Simulation summary

O2Ti (space group I4/mmm, No. 139) was studied in DFT (LDA), where its unit-cell edge length a equals 8.583 Å, its lattice parameter c equals 3.744 Å, its ρ_calc equals 3.846 g/cm^3, its ⟨dNN⟩ equals 1.837 Å and its avg. distance from Ti to its 4 NNs equals 1.861 Å. In the lab, O2Ti (phase not stated) shows a density of 4.25 g/cm³ (theoretical density). Within DFT-PBE, Al12W (space group Im-3, No. 204) is found to have a unit-cell edge length a of 7.585 Å, a ρ_calc of 3.863 g/cm^3, a ⟨dNN⟩ of 2.736 Å and a smallest interatomic separation of 2.736 Å. In experiments on it, a = 7.58 Å (Al12W type) and the density is 3.88 g/cm³ (cubic). Within DFT-PBEsol, ordered In0.5Ga0.5N (space group Pmc2_1, No. 26) is found to have a unit-cell edge length a of 3.339 Å, a lattice parameter b of 5.844 Å, a lattice parameter c of 5.450 Å, a ρ_calc of 6.638 g/cm^3, a ⟨dNN⟩ of 1.999 Å and an avg. distance from N to its 4 NNs of 2.055 Å. AsB3BiSb (space group P3m1, No. 156) was studied in DFT-PBEsol, where its unit-cell edge length a equals 3.654 Å and its lattice parameter c equals 8.941 Å. Within DFT-PBEsol, orthorhombic YMnO3 (space group Pnma) is found to have a unit-cell edge length a of 5.576 Å, a lattice parameter b of 7.536 Å, a lattice parameter c of 5.223 Å, a ρ_calc of 5.807 g/cm^3, a ⟨dNN⟩ of 2.022 Å and a smallest interatomic separation of 1.967 Å. As measured, it has a = 5.245, b = 5.829, c = 7.331 Å (orthorhombic perovskite, paraelectric, single crystal, 50 K, Pbnm setting, single-crystal synchrotron x-ray diffraction, on the paper's own axes). As measured, YMnO3 (hexagonal, P63cm) has a density of 5.14 g/cm³ (single crystal). Al4AsSb3 (space group Cm) was studied in DFT-PBEsol, where its unit-cell edge length a equals 14.17 Å, its lattice parameter b equals 4.280 Å and its lattice parameter c equals 7.402 Å. Substitutional titanium on the zirconium site in Mg2O4Zr (space group Imma, No. 74) (1 in 4) was studied in DFT-PBEsol, where its unit-cell edge length a equals 6.021 Å, its lattice parameter b equals 6.222 Å, its lattice parameter c equals 8.600 Å, its doped-site bond distance d_avg, averaged over the 6 nearest neighbours equals 1.985 Å and its change in average atomic volume equals -2.356 %. Substitutional indium on the magnesium site in ordered Mg0.5Zn0.5Sn0.5Ge0.5O3 (space group R3, No. 146) (1 in 4) was studied in DFT-PBEsol, where its unit-cell edge length a equals 5.190 Å, its lattice parameter c equals 14.00 Å, its doped-site bond distance d_avg, averaged over the 6 nearest neighbours equals 2.183 Å and its change in average atomic volume equals 3.038 %. Sb substituting for As in Al4P3As (space group R3m) (1 in 4) was studied in DFT-PBEsol, where its unit-cell edge length a equals 3.928 Å, its lattice parameter c equals 38.51 Å, its doped-site bond distance d_avg, averaged over the 4 nearest neighbours equals 2.561 Å and its change in average atomic volume equals 1.563 %. Within DFT-PBEsol, substitutional lead on the aluminum site in ordered In0.5Al0.5N (space group R3m, No. 160) (1 in 7) is found to have a unit-cell edge length a of 3.359 Å, a lattice parameter c of 16.46 Å, a doped-site bond distance d_avg, averaged over the 4 nearest neighbours of 2.318 Å and a change in average atomic volume of 4.019 %. GaNO4 (space group I-4, No. 82) was studied in DFT-PBEsol, where its unit-cell edge length a equals 4.535 Å and its lattice parameter c equals 6.457 Å. Se2SnTe2Zr (space group P2/m, No. 10) was studied in PBE+D3(BJ), where its unit-cell edge length a equals 6.808 Å, its lattice parameter b equals 3.817 Å, its lattice parameter c equals 7.039 Å, its ρ_calc equals 6.021 g/cm^3, its ⟨dNN⟩ equals 2.794 Å and its lattice parameter β (conventional cell) equals 110.1 deg. Within DFT-PBEsol, a (0001) film of Al2O3 (about 9 Å thick) is found to have a unit-cell edge length a of 4.792 Å, a ⟨dNN⟩ of 1.800 Å and a separation of the outermost nuclei along the surface normal of 6.649 Å. La2YScO6 (space group Cm) was studied in DFT (LDA), where its unit-cell edge length a equals 13.03 Å, its lattice parameter b equals 3.742 Å, its lattice parameter c equals 6.335 Å, its ρ_calc equals 6.192 g/cm^3, its ⟨dNN⟩ equals 2.178 Å and its lattice parameter β (conventional cell) equals 118.2 deg. Within r2SCAN+D3(BJ), ordered W0.5Mo0.5S1.25Se0.75 (space group P3m1, No. 156) is found to have a unit-cell edge length a of 3.215 Å and a lattice parameter c of 25.27 Å. HfO2 (space group P42/nmc) was studied in DFT (r2SCAN), where its unit-cell edge length a equals 3.561 Å and its lattice parameter c equals 5.174 Å.